Within DFT-LDA, intermetallic Ti6NbAl5 (P2/m) (at p = 16 GPa) is found to have a DOS within ~0.4 eV of EF of 0.759 states/eV per atom.
Within AM05, cubic dibismuth tetroxide is found to have a DOS within ~0.4 eV of EF of 0.574 states/eV per atom.
intermetallic MnFe2Pd2Ni7 (Pmm2) (biaxial ε∥ = +1.5%, (001) plane) was studied in GGA-PBEsol, where its DOS within ~0.4 eV of EF equals 0.868 states/eV per atom, its spin polarization around the Fermi energy equals -41.03 %, its maximum spin magnetic moment on a single atom equals 3.370 μB, its E_strained − E_unstrained equals 3.831 meV atom⁻¹ and its mean in-plane stress (negative in compression) equals 3.515 GPa.
Within HISS, intermetallic Mn3Pt5 (P2/m) (biaxial ε∥ = -0.5%, (001) plane) is found to have a DOS within ~0.4 eV of EF of 0.328 states/eV per atom and a maximum spin magnetic moment on a single atom of 4.392 μB.
Within optB88-vdW, PbGe14Si (P3m1) is found to have a DOS within ~0.4 eV of EF of 0.115 states/eV per atom.
MgFe2O3 (magnesium iron oxide) (C2/m) was studied in r2SCAN meta-GGA, where its DOS within ~0.4 eV of EF equals 0.282 states/eV per atom, its spin polarization around the Fermi energy equals -100 % and its maximum spin magnetic moment on a single atom equals 3.661 μB.
Sn4Cd4SeSTe6 (P-1) was studied in GGA-PBEsol, where its DOS within ~0.4 eV of EF equals 0.201 states/eV per atom.
Within MVS, intermetallic TiCoNiAl (P4/nmm) is found to have a DOS within ~0.4 eV of EF of 0.756 states/eV per atom.
Within r2SCAN meta-GGA, intermetallic RuCo3NiAg3 (P1) (P1 configuration, 43% heteroatomic pairs) (remark: doubtful: it relaxed to a cell whose proportions differ from the given one's by over 8%) is found to have a DOS within ~0.4 eV of EF of 0.754 states/eV per atom, a spin polarization around the Fermi energy of -56.05 %, a maximum spin magnetic moment on a single atom of 2.074 μB and an energy relative to the P1 ordering with 40% unlike pairs of -3.350 meV atom⁻¹.
Within r2SCAN meta-GGA, Ru2BC (P-6m2) (remark: doubtful: the average over energy may be far from the value at the Fermi level itself, and can even change the other way) is found to have a DOS within ~0.4 eV of EF of 0.362 states/eV per atom.
Mn2Ag2AsS6 (C2/m) (NSP calculation) was studied in GGA-PBEsol, where its DOS within ~0.4 eV of EF equals 0.526 states/eV per atom and its total energy relative to the ferromagnetically initialized calculation equals 77.80 meV per Mn atom.
Within r²SCAN+rVV10, V2Pt2Se5Te3 (P3m1) (remark: doubtful: the average over energy may be far from the value at the Fermi level itself, and can even change the other way) is found to have a DOS within ~0.4 eV of EF of 0.473 states/eV per atom.
Within DFT-LDA, CrTa4NbGe6 (chromium tantalum niobium germanide) (P2/m) is found to have a DOS within ~0.4 eV of EF of 0.675 states/eV per atom, a spin polarization around the Fermi energy of 9.80 % and a maximum spin magnetic moment on a single atom of 2.683 μB.
Within r2SCAN meta-GGA, NbNi3 (P21/m) is found to have a DOS within ~0.4 eV of EF of 0.541 states/eV per atom.
intermetallic Zr2MnCu (Immm) (biaxial ε∥ = -3%, (001) plane) was studied in optB88-vdW, where its DOS within ~0.4 eV of EF equals 0.862 states/eV per atom.
HfSn3S5Te3 (P3m1) was studied in HSE06+D3(BJ), where its DOS within ~0.4 eV of EF equals 0.145 states/eV per atom.
Within GGA-PBEsol, LiGe2P3 (Cm) (remark: doubtful: it relaxed to a cell whose proportions differ from the given one's by over 8%) is found to have a DOS within ~0.4 eV of EF of 0.186 states/eV per atom and a relative energy vs. Imm2 ordering of 66.16 meV atom⁻¹.
Within DFT-LDA, W5Se6Te4 (P-3m1) (on the lattice of Pt5Se6Te4) is found to have a DOS within ~0.4 eV of EF of 0.989 states/eV per atom.
Experiment gives MnGe (B20 cubic, P213) an ordered moment of 1.83 μB (for Mn, 10 K, neutron powder diffraction). Within r2SCAN meta-GGA, manganese monogermanide (P6/mmm) (ferromagnetic (0001) planes stacked antiferromagnetically) is found to have a DOS within ~0.4 eV of EF of 0.550 states/eV per atom, a maximum spin magnetic moment on a single atom of 2.428 μB and a total energy relative to the ferromagnetically initialized calculation of 44.94 meV per Mn atom.
intermetallic Ti2NbCu6Al3 (P4/mmm) (-1.5% (001) biaxial strain, out-of-plane dimension fixed) was studied in GGA-PBEsol, where its DOS within ~0.4 eV of EF equals 0.612 states/eV per atom, its spin polarization around the Fermi energy equals 0.31 %, its maximum spin magnetic moment on a single atom equals 0.383 μB, its E_strained − E_unstrained equals 6.152 meV atom⁻¹ and its mean in-plane stress (negative in compression) equals -5.027 GPa.
intermetallic TiCu2Al (P4/mmm) (P4/mmm configuration, 33% heteroatomic pairs) was studied in GGA-PBEsol, where its DOS within ~0.4 eV of EF equals 0.673 states/eV per atom, its spin polarization around the Fermi energy equals 3.47 %, its maximum spin magnetic moment on a single atom equals 0.492 μB and its relative energy vs. Fm-3m ordering equals 121.5 meV atom⁻¹.
Sr3Ru2O7 (I4/mmm) (+1% biaxial strain in the (110) plane) was studied in r2SCAN meta-GGA, where its DOS within ~0.4 eV of EF equals 0.265 states/eV per atom, its spin polarization around the Fermi energy equals -82.71 %, its maximum spin magnetic moment on a single atom equals 1.254 μB, its E_strained − E_unstrained equals 2.237 meV atom⁻¹ and its mean in-plane stress (negative in compression) equals 2.580 GPa.
intermetallic Sc2IrNi2Pt (C2/c) (shear strain of +2.25% between the [001] and [010] directions) was studied in vdW-DF2, where its DOS within ~0.4 eV of EF equals 0.861 states/eV per atom.
Ca2La2CuAgO8 (Amm2) (using the Ba2La2CuAgO8 cell parameters) was studied in GGA-PBEsol, where its DOS within ~0.4 eV of EF equals 0.263 states/eV per atom.